DFT results

Al₂C₂NTi₅ (No. 166) by r2SCAN → net moment 0.00 μB/atom
BiAsO4 (P21/c) by HSE06 → volume 13.7 Å³/atom; vs observed: volume = 13.35 Å³/atom (diffraction)
Al₂CaGe₂ (No. 164) by PBEsol → bulk modulus 62 GPa
(1 1 1) In₄Se₄Sn surface (No. 205) by r2SCAN → surface energy 0.46 J/m2
Ni3Ga4P6O24 (P-1), temperature: 300, grain: 20 by Boltzmann equation in PET-OMat, on a structure that the potential relaxed and DFT didn't → mean lattice thermal conductivity in grains of 20 nm at 300 K by the Boltzmann equation in a learned potential 1.35 W/(m K)
In₂MgSb₄Sn (No. 121) by HSEsol → volume 33.8 Å³/atom
pyrochlore O₇Sm₂Sn₂ by r2SCAN → energy of formation -2.83 eV/atom; vs observed: formation enthalpy = -3059 kJ/mol, or -2.882 eV/atom (drop solution calorimetry with the oxides' enthalpies)
FeNa₆O₄ (No. 36) by r2SCAN+U → shear modulus 28 GPa, Young's modulus 73 GPa